Simulation summary

tantalum nitride (TaN) (space group #189) was studied in r²SCAN, where its bulk elastic modulus equals 327 GPa. Measurements on it find a bulk modulus of 288 GPa (powder, synchrotron X-ray diffraction in a diamond anvil cell).
zirconium molybdenum boride (ZrMoB2) (space group #26) was studied in r²SCAN, where its bulk elastic modulus equals 236 GPa.
Within r²SCAN, manganese nickel palladium arsenide (Mn3Ni2PdAs3) (space group #44) is found to have a bulk elastic modulus of 119 GPa.
Within r²SCAN, lutetium iron boride (LuFe3B2) (space group #191) is found to have a bulk elastic modulus of 191 GPa.
thallium calcium telluride (Tl4CaTe3) (space group #140) was studied in r2SCAN+rVV10, where its bulk elastic modulus equals 33 GPa.
Tl2HgSiTe4 (space group #121) was studied in r2SCAN+rVV10, where its bulk elastic modulus equals 28 GPa.
Within r²SCAN, chromium silicide (CrSi2) (space group #139) is found to have a bulk elastic modulus of 215 GPa. As measured, CrSi2 (P6222) has a bulk modulus of 172 GPa (single crystal).
Within r²SCAN, rhenium osmium carbide (Re2OsC) (space group #164) is found to have a bulk elastic modulus of 411 GPa.
Y2CdO2Cl4 (space group #11) was studied in r²SCAN, where its bulk elastic modulus equals 27 GPa.
sodium molybdenum oxide (NaMo2O4) (space group #12) was studied in r2SCAN+rVV10, where its bulk elastic modulus equals 118 GPa.
Na2GeO3 (space group #36) was studied in GGA-PBE, where its bulk elastic modulus equals 53 GPa.
Within GGA-PBE, thulium ytterbium platinum boride (TmYbPt6B2) (space group #99) is found to have a bulk elastic modulus of 178 GPa.